Computed values

Q: What does BEEF-vdW give for spinel-type potassium tetracyanozincate?
A: The polycrystalline shear modulus G is 4.15 GPa, the E (polycrystalline average) is 11.6 GPa, the isotropic Poisson's ratio is 0.393, the elastic modulus C11 is 25.1 GPa, the elastic modulus C12 is 14.4 GPa and the elastic modulus C13 is 14.4 GPa.

Q: What does revPBE+D3 give for double perovskite NbInCa2O6?
A: The formation energy from the elements is -2.62 eV atom⁻¹.

Q: What does r2SCAN meta-GGA give for Sn3CdCs2Se8 (space group P2_12_12_1)?
A: The V/N is 35.4 Å^3/atom.
As measured, it has a volume of 33.44 Å³/atom (293 K, diffraction).

Q: What does GGA-PBE give for cubic chromium nitride?
A: The formation energy from the elements is -0.47 eV atom⁻¹.
When it is measured, the formation enthalpy is -29.8 kcal/mol, or -0.646 eV/atom (298 K).

Task: estimate the optB86b-vdW result for C15 ZrCr2 (space group Fd-3m).
Answer: V/N 14.8 Å^3/atom
Measurements on ZrCr2 (Fd-3m) find a volume of 15.65 Å³/atom (diffraction).

Q: What does vdW-DF2 give for Tl3AsSe3 (space group R3m)?
A: The V/N is 34.7 Å^3/atom.
As measured, it has a volume of 28.50 Å³/atom (diffraction).

Q: What does r²SCAN+rVV10 give for K2SO4 (space group Pnma)?
A: The V/N is 14.9 Å^3/atom.
Experiment gives K2SO4 (Pnma) a volume of 15.50 Å³/atom (diffraction).

Task: estimate the r2SCAN meta-GGA result for szomolnokite (FeSO4·H2O) (space group C2/c).
Answer: atomization energy per atom 4.27 eV atom⁻¹

Q: What does r²SCAN+D3 give for body-centered orthorhombic beryllium hydride?
A: The V/N is 7.5 Å^3/atom.
In experiments on BeH2 (Ibam), the volume is 8.09 Å³/atom (diffraction).

Task: estimate the vdW-DF2 result for GaTi2 (space group P6_3/mmc).
Answer: m_spin(Ti) 0.00 μ_B

Task: estimate the BLYP result for NiMn (space group P4/mmm).
Answer: length of lattice vector a 2.598 Å and unit-cell edge length c 3.627 Å
Measurements on NiMn (P4/mmm) find a = 2.61, c = 3.49 Å (diffraction).

Task: estimate the PBE0 result for thortveitite-type manganese pyrophosphate.
Answer: high-frequency dielectric constant 2.88

Task: estimate the RPBE result for B20 PtAl (space group P213).
Answer: formation energy from the elements -1.03 eV atom⁻¹
In the lab, it shows a formation enthalpy of -47.95 kcal/mol, or -1.04 eV/atom (298 K).

Q: What does DD-r²SCANH with spin-orbit coupling give for K2CuGa3Se6 (space group C2/c) (on the r2SCAN+rVV10 structure)?
A: The calculated band gap is 2.80 eV.

Task: estimate the r²SCAN+D3 result for Sr(NO3)2 (space group Pa-3).
Answer: high-frequency dielectric constant 2.50
Measurements on it find an electronic permittivity of 2.46.

Q: What does revPBE+D3 give for CrLiGe2O6 (space group P2_1/c)?
A: The V/N is 10.9 Å^3/atom.
In the lab, CrLiGe2O6 (P21/c) shows a volume of 10.79 Å³/atom (295 K, diffraction).

Q: What does r²SCAN0 give for trigonal lithium hexafluorozirconate (remark: the highest polar mode's)?
A: The νTO(Γ) is 505 1/cm.

Task: estimate the r²SCAN+U+rVV10 result for cubic thallium manganese chloride.
Answer: length of lattice vector a 4.989 Å
When it is measured, a = 5.02 Å (G0, cubic perovskite, 330 K).

Task: estimate the revTPSS result for wurtzite zinc sulfide (space group P6_3mc).
Answer: elastic modulus C33 136 GPa, elastic modulus C44 25.9 GPa and elastic modulus C66 30.0 GPa
In experiments on it, the C33 is 140 GPa (single crystal, ultrasonic), the C44 is 29 GPa (single crystal, ultrasonic) and the C66 is 32.4 GPa.

Task: estimate the r2SCAN meta-GGA result for calcium magnesium silicide (CaMgSi) (space group Pnma).
Answer: atomization energy per atom 3.32 eV atom⁻¹

Q: What does vdW-DF2 give for cadmium telluromolybdate (CdMoTeO6) (space group P-42_1m)?
A: The length of lattice vector a is 5.435 Å and the unit-cell edge length c is 9.403 Å.
When it is measured, a = 5.284 Å (tetragonal).

Task: estimate the rVV10 result for 1T-zirconium diselenide.
Answer: formation energy from the elements -1.31 eV atom⁻¹

Task: estimate the OFR2 result for cementite (Fe3C) (space group Pnma).
Answer: V/N 9.3 Å^3/atom
In the lab, Fe3C (Pnma) shows a volume of 9.69 Å³/atom (280 K, diffraction).

Task: estimate the rVV10 result for ordered GaSn0.5Ge0.5S3 (space group Fdd2).
Answer: V/N 24.4 Å^3/atom
As measured, GaSn0.5Ge0.5S3 (Fdd2) has a volume of 23.79 Å³/atom (298 K, diffraction).

Q: What does r²SCAN+D4 give for MoOCl2 (space group C2/m) (remark: in its own antiferromagnetic order)?
A: The magnetic moment is 0.00 μ_B/atom.

Task: estimate the r²SCAN+rVV10 result for W (space group Im-3m).
Answer: elastic modulus C33 568 GPa, elastic modulus C44 158 GPa and elastic modulus C66 158 GPa
Experiment gives W (Im-3m) a C44 of 151.4 GPa (cubic, single crystal, 293 K).

Task: estimate the GGA-PBEsol result for barium chromate(V) (Ba3Cr2O8) (space group R-3m).
Answer: length of lattice vector a 5.684 Å and unit-cell edge length c 21.211 Å
Measurements on Ba3Cr2O8 (R-3m) find a = 5.745, c = 21.388 Å (296 K, diffraction).

Q: What does PBE+D3 give for cubic barium yttrium tantalate?
A: The formation energy from the elements is -3.26 eV atom⁻¹.

Q: What does r2SCAN meta-GGA give for KTaO3 (space group Pm-3m) (on the r2SCAN+rVV10 structure) (remark: of the electrons alone, at long wavelengths)?
A: The RI is 2.21 and the optical birefringence is 0.000.
Experiment gives it a refractive index of 2.24 (cubic, single crystal, at 623 nm).

Q: What does vdW-DF2 give for In3Lu5 (space group P6_3/mcm)?
A: The formation energy from the elements is -0.21 eV atom⁻¹.

Task: estimate the r²SCAN+rVV10 result for pentaniobium trisilicide (Nb5Si3) (space group I4/mcm).
Answer: formation energy from the elements -0.75 eV atom⁻¹
Experimentally, it has a formation enthalpy of -516.8 kJ/mol (powder, 298 K, direct synthesis calorimetry).

Q: What does vdW-DF3-opt2 give for manganese distannide (MnSn2) (space group I4/mcm)?
A: The length of lattice vector a is 6.580 Å and the unit-cell edge length c is 5.381 Å.
When MnSn2 (I4/mcm) is measured, a = 6.659 Å (CuAl2 (C16) type, X-ray diffraction).